DFT results

We ran r²SCAN on PbSi5N8 in Pm and found that its me* is 0.57 m₀.
When TaRu₂Co in P4/mmm, #123 is calculated with GGA-PBEsol, the lowest optical phonon frequency at Γ (imaginary shown as negative) is 127.2 cm^-1.
When GdAuSn in F4̄3m, #216 (constrained to the ScAuSn lattice) is calculated with GGA-PBEsol, the ⟨dNN⟩ is 2.780 Å and the average distance from the Gd site to its 4 nearest neighbors is 2.780 Å.
When Li₄BaMgSi₂ in Pmm2, #25 ((100)-plane biaxial strain: -1.2%) is calculated with r²SCAN, the DOS within ~0.2 eV of EF is 0.110 states/eV per atom, the elastic strain energy is 1.794 meV per atom and the average in-plane normal stress (+ tensile, − compressive) is -0.936 GPa.
When ordered ScIn₀.₅Ga₀.₅O₃ in P6̄m2, #187 is calculated with MACE-MPA-0 (machine-learned potential), the bulk elastic modulus is 162 GPa.
We ran RPBE on ordered HgSe₀.₂Te₀.₈ in Cm, #8 ((001)-plane biaxial strain: -0.5%) and found that its cell volume per atom is 36.8 Å³/atom.
We ran GGA-PBE on La₂PbHfO₆ in R3̄, #148 (under 2 GPa) and found that its cell volume per atom is 16.2 Å³/atom.
We ran GGA-PBEsol on ordered Si₂.₅Ge₀.₅C₂ in Cm, #8 and found that its cell volume per atom is 12.0 Å³/atom.
When hexagonal close-packed Mg (+2.25% strain along [112̄0], no Poisson relaxation) is calculated with MACE-MPA-0 (machine-learned potential) (remark: without LO-TO splitting), the highest optical phonon frequency at Γ is 217 cm^-1. As measured, unstrained Mg (hcp, P63/mmc) has a highest zone-centre phonon of 7.23 THz (290 K, Γ3+ mode, from force-constant fit to measured phonon data).
We ran PBE+D3(BJ) on TaWSe₂Te₂ in P3m1, #156 and found that its cell volume per atom is 22.5 Å³/atom.
When HfNb₃O₈ in Immm, #71 is calculated with DFT-LDA, the DOS within ~0.4 eV of EF is 0.490 states/eV per atom.
When TlGaSTe in Pm, #6 is calculated with GGA-PBE, the me* is 0.22 m₀.
When NbPF in Cmmm (-3.6% uniaxial strain along [010]) is calculated with GGA-PBEsol (remark: doubtful), the elastic strain energy is 23.67 meV per atom.
When cubic Ag2O in Pn-3m is calculated with r²SCAN (remark: without LO-TO splitting), the highest optical phonon frequency at Γ is 549 cm^-1. Experimentally, Ag2O (Pn-3m) has a highest zone-centre phonon of 540 cm⁻¹ (powder, 300 K, far-infrared absorption).
We ran GGA-PBEsol on α-B (uniaxially strained by +3% along [11̄00]) and found that its static k value is 9.7. Measurements on unstrained B (β-B, R-3m) find a static permittivity of 13 (at 0.5 MHz).
When Ba₂TiTe₄ in I4/mmm, #139 is calculated with MACE-MPA-0 (machine-learned potential), the bulk elastic modulus is 36 GPa.
When Sr₂ZrRuO₆ in I4/m, #87 ((100) biaxial strain, ε∥ = -2.4%, ε⊥ = 0) is calculated with GGA-PBE, the DOS within ~0.2 eV of EF is 0.257 states/eV per atom, the spin polarization near EF is -98.14 %, the maximum local spin moment is 1.059 Bohr magnetons and the average in-plane normal stress (+ tensile, − compressive) is -10.60 GPa.
We ran GGA-PBE on Sb₄Bi₃Br₃ in C2/m, #12 (under 1 GPa) and found that its distance from Bi to its farthest first-shell neighbor is 3.196 Å and its ΔV/V is -6.604 %.
We ran GGA-PBE on WO3 in P1 (-0.75% biaxial strain in the (001) plane) (remark: doubtful) and found that its harmonic mean of the directional hole effective masses is 2.675 m₀.
When ZrTiNbN₃ in Imm2, #44 is calculated with rSCAN (remark: doubtful: it includes the strain energy of another functional's geometry), the E_form is -1.65 eV per atom.
We ran PET-OMat-S (machine-learned potential) on Au₂AlPbO₄ in P6̄m2, #187 ((0001) biaxial strain, ε∥ = +3%, ε⊥ = 0) and found that its elastic strain energy is 14.22 meV per atom and its average in-plane normal stress (+ tensile, − compressive) is 5.012 GPa.
When NbFeSb in F-43m is calculated with WC, the bulk elastic modulus is 183 GPa.
We ran GGA-PBE on InMnO₃ in P6₃/mmc, #194 (constrained to the InCoO₃ lattice) (remark: doubtful) and found that its maximum local spin moment is 3.377 Bohr magnetons. When unstrained InMnO3 (hexagonal manganite, P63cm) is measured, the ordered moment is 3.25 μB (for Mn, 1.5 K, neutron powder diffraction).
When PbSiCSn in P3m1, #156 is calculated with optB88-vdW, the DOS within ~0.2 eV of EF is 0.461 states/eV per atom.